Task: estimate the DFT-r2SCAN result for rock-salt SrO (Fm-3m).
Answer: volume 17.3 Å³ per atom
When it is measured, the volume is 17.19 Å³/atom (298 K, diffraction).

Task: estimate the DFT-PBEsol result for Al2BAs3 (P3m1) (+2.4% shear strain between [1-100] and [0001]) (remark: without LO-TO splitting).
Answer: top optical phonon 629 cm⁻¹